Mg3Rh2PtIn3 (space group P-62m) | HISS | average volume per atom: 17 Å^3/atom
CuHg2GaTe2S2 (space group P1) | HSE06 | average volume per atom: 26 Å^3/atom
Hf3ZrC2S2 (space group P3m1) | r2SCAN | average volume per atom: 15 Å^3/atom
Ba3InO (space group Pm-3m), +1% biaxial strain in the (001) plane | PBEsol | average volume per atom: 32 Å^3/atom
AgAl7 (space group P2/m) | LDA | average volume per atom: 16 Å^3/atom
La4RuIrAg2 (space group Pm) | BEEF-vdW | average volume per atom: 28 Å^3/atom
In5N2PSbAs (space group Cm) | PBEsol | average volume per atom: 23 Å^3/atom
La2O (space group P4/mmm) | WC | average volume per atom: 22 Å^3/atom
Mo2Ru4CuAl (space group R-3m) | PBEsol | average volume per atom: 14 Å^3/atom
Ti2WAl3 (space group P2/m) | r2SCAN | average volume per atom: 16 Å^3/atom
rock-salt lead telluride (space group Fm-3m), +0.75% uniaxial strain along [110] | PBEsol | average volume per atom: 34 Å^3/atom; vs experiment: unstrained PbTe (Fm-3m): volume = 33.90 Å³/atom (diffraction)
Ta2WNb2C5 (space group P3m1) | r2SCAN | average volume per atom: 11 Å^3/atom